Simulation summary

1. trigonal Ba3SrTa2O9 (P-3m1, #164), -2% equibiaxial strain in (11-20): SevenNet-l3i5 (machine-learned potential) volume 15.7 Å³ per atom; vs lab value: unstrained Ba3SrTa2O9 (P63/mmc): volume = 16.34 Å³/atom (diffraction)
2. orthorhombic PdNi3GeSi (Pmma, #51), at p = 6 GPa: PET-OMat-S (machine-learned potential) volume 12.2 Å³ per atom
3. Mg2Zn2SSe3 (P3m1), +0.5% biaxial strain in the (0001) plane: PBEsol lattice constant a 4.059 Å, lattice constant c 13.18 Å, density 3.960 g/cm³, mean distance to the nearest neighbour 2.442 Å, shortest distance from Zn to its first shell of neighbours 2.325 Å, longest distance from Zn to its first shell of neighbours 2.473 Å
4. monoclinic LiNbSe3 (C2/m, #12): r²SCAN computed band gap 0.37 eV
5. InGaP2 (Cm), -1% biaxial strain in the (001) plane: PBE computed smallest direct gap 1.180 eV; vs lab value: unstrained InGaP2 (alloy, F-43m): band gap = 1.9 eV (295 K)
6. trigonal SnPtS2Se2 (P3m1, #156): HSE06@PBE computed smallest direct gap 1.672 eV
7. tetragonal germanium dioxide: PET-OMat-S (machine-learned potential) bulk modulus 198 GPa; vs lab value: bulk modulus = 265 GPa (rutile type, K' fixed at 4, high-pressure X-ray diffraction)
8. Pb5CdTe6 (C2/m): PW91 hole mass (harmonic mean over directions) 0.179 m_e
9. SrPbTi2O6 (Pmm2): PBEsol lowest optical phonon at the zone centre (negative if imaginary) 59.36 cm⁻¹, mean electronic relative permittivity 6.707, long-wavelength refractive index (mean over directions) 2.590; vs lab value: Pb0.5Sr0.5TiO3 (alloy): refractive index = 2.27 (film, at 532 nm)
10. rutile tin dioxide (P42/mnm, #136), +3% equibiaxial strain in (001): PBE+D3 energy relative to the unstrained cell 17.01 meV/atom, mean in-plane stress, positive in tension 6.755 GPa
11. Ba2CuTe3 (P-6): PBE computed band gap 0.00 eV
12. AgLiSO4 (P63): HSE06@PBE computed smallest direct gap 4.594 eV